First-principles data

Ge$_{2}$TeSe [Pmc2$_{1}$, orthorhombic], 2D form, thickness of 2 layers by LDA (remark: doubtful: the cells may differ in a second way, such as a distortion that only some of them made, so their differences needn't come from the stated change) -> electron affinity (EA) 3.99 eV
Sc$_{2}$InN$_{3}$(110) slab [I4/mmm, tetragonal], 4.6 Å slab by GGA-PBE -> electron affinity (EA) 3.09 eV
B-type scandium oxide(100) slab, 4.3 Å slab by GGA-PBEsol -> electron affinity (EA) 2.17 eV
LaTaO$_{4}$ (lanthanum tantalate) [I$\bar{4}$m2, tetragonal], (100)-oriented surface, 6.0 Å slab by r²SCAN -> electron affinity (EA) 3.11 eV
4H-tin disulfide, 2D form, 1-layer by HSE06+D3(BJ) -> electron affinity (EA) 4.95 eV [measured: SnS2 (P-3m1): electron affinity = 4.16 eV (single crystal, 300 K, slight surface contamination, possible band bending, XPS and IPES)]
KCdCl$_{3}$ (potassium cadmium trichloride) [Pnma, orthorhombic], (010)-oriented surface, 4.1 Å slab by GGA-PBE -> electron affinity (EA) 3.35 eV
HfNCl (hafnium nitride chloride) [Pmmn, orthorhombic], 2D form, 1-layer by r2SCAN+rVV10 -> electron affinity (EA) 3.82 eV
vacancy-ordered double perovskite potassium hexabromoplatinate(IV) [Fm$\bar{3}$m, cubic], (111)-oriented surface, 18.3 Å slab by LDA -> electron affinity (EA) 5.35 eV
HfZrS$_{3}$Te [Cm, monoclinic], 2D form, thickness of 5 layers by r²SCAN (remark: doubtful) -> electron affinity (EA) 5.09 eV
ZrSSe [P3m1, trigonal], 2D form, 1-layer by SCAN (remark: doubtful) -> electron affinity (EA) 5.13 eV
gamma-gallium selenide, 2D form, thickness of 4 layers by r2SCAN+D3(BJ) (remark: doubtful) -> electron affinity (EA) 3.93 eV [measured: GaSe (phase not stated): electron affinity = 3.35 eV]
β-gallium oxide(100) slab [C2/m, monoclinic], 11.9 Å slab by HSE06@PBE -> electron affinity (EA) 4.44 eV [measured: electron affinity = 4 eV (single crystal, (100) face, photoemission spectroscopy)]
ScIn$_{2}$Cu$_{3}$O$_{6}$(010) slab [C2/m, monoclinic], 4.9 Å slab by r2SCAN+D3(BJ)-ATM -> electron affinity (EA) 3.64 eV
GeTe (germanium telluride), film, in (11$\bar{2}$0) orientation,, t ≈ 13 Å, outermost Ge atoms replaced with Pb by rev-vdW-DF2 -> electron affinity (EA) 3.90 eV
InGa$_{4}$As$_{5}$(11$\bar{2}$0) slab [R3m, rhombohedral], 4.1 Å slab by r²SCAN -> electron affinity (EA) 3.60 eV
MoSeTe, 2D form by LDA (remark: doubtful) -> electron affinity (EA) 4.19 eV